Simulation summary

According to r2SCAN, BaHfSnTe5 (space group P1) has an enthalpy of formation of -0.90 eV per atom.
According to r2SCAN, strontium aluminum oxide (Sr2Al2O5) (space group Ima2, no. 46) has a cell volume per atom of 12.4 Å³/atom.
According to r2SCAN, the intermetallic V2Sn(1 1 0) surface (space group I4/mmm, no. 139) has a work function of 4.29 eV.
According to r2SCAN+rVV10, thallium lead indium telluride (Tl8PbInTe6) (space group I4/m, no. 87) has a bulk modulus B of 33 GPa.
In experiments on Bi2Se3 (R-3m), the bulk modulus is 32.9 GPa (powder, equation-of-state fit). At the r2SCAN+D4 level, guanajuatite (bismuth(III) selenide) shows a bulk modulus B of 28 GPa.
According to r2SCAN, Sc3ZrCo3Pd4Sn4 (space group R3m, no. 160) (remark: the magnetic order is undecided) has a magnetic moment per atom of 0.10 μ_B/atom.
At the r2SCAN level, intermetallic Ag2ZrGa (space group Cmcm, no. 63) (spin polarization neglected) shows an enthalpy of formation of -0.25 eV per atom.
According to HSE06, calcium manganese oxide (CaMn3O4) (space group Pmn2_1, no. 31) has a theoretical lowest direct bandgap of 2.27 eV, a density ρ of 3.95 g/cm³ and an energy relative to the most stable decomposition products of 35 meV per atom.
At the r2SCAN level, iron platinum telluride (FePtTe3) (space group Pc, no. 7) shows a theoretical bandgap of 0.12 eV.
According to r2SCAN, scandium nitride (Sc3N) (space group I4/mmm, no. 139) has a density ρ of 3.41 g/cm³, an energy relative to the most stable decomposition products of 55 meV per atom, a cohesive energy of the solid of 5.26 eV per atom and a density of states at the Fermi energy of 0.52 per eV per atom.
According to r2SCAN, SrNb2O6 (space group Amm2) has a magnetic moment per atom of 0.00 μ_B/atom.
At the r2SCAN+U level, Ni3O4 (space group Cmmm) shows a cell volume per atom of 9.9 Å³/atom.
According to r2SCAN, a (0 1 1)-oriented surface of strontium scandium oxide (Sr3Sc2O6) (space group Cmcm, no. 63) has an E_surf of 0.91 J/m2.
According to r2SCAN, KBaCu2Ti2S6 (space group Amm2, no. 38) has an enthalpy of formation of -1.43 eV per atom.
According to r2SCAN, V4TcO8 (space group R3m) has an enthalpy of formation of -2.30 eV per atom.
At the r2SCAN+U level, aluminum titanium oxide (AlTi2O4) (space group Fd-3m, no. 227) (remark: not an altermagnet) shows a current spin polarization along the optimal direction of 0.00 %, a largest altermagnetic splitting between spin-up and spin-down bands of 0.00 eV and a mean altermagnetic band splitting of 0.000 eV.